Computed values

When Sr3CaSb2O9 (#14) is calculated with r²SCAN, the V/N is 14 Å3/atom. We ran r²SCAN on Co16Ni13 (I-43m) and found that its V/N is 11 Å3/atom. We ran r2SCAN+rVV10 on Na3IrBr6 (#14) and found that its V/N is 26 Å3/atom. We ran r2SCAN+U on BiFeSbO6 (#147) and found that its V/N is 12 Å3/atom. Experimentally, RbHSO4 (P21/c) has a volume of 15.04 Å³/atom (diffraction). We ran r²SCAN on RbHSO4 (P21/c) and found that its V/N is 15 Å3/atom. When AgCuRhO4 (#74) is calculated with r²SCAN, the V/N is 12 Å3/atom. When C28H20CuN6O8S2 (P-1) is calculated with r2SCAN+rVV10, the V/N is 11 Å3/atom. We ran r²SCAN on TaCo3B2 (#74) and found that its V/N is 10 Å3/atom.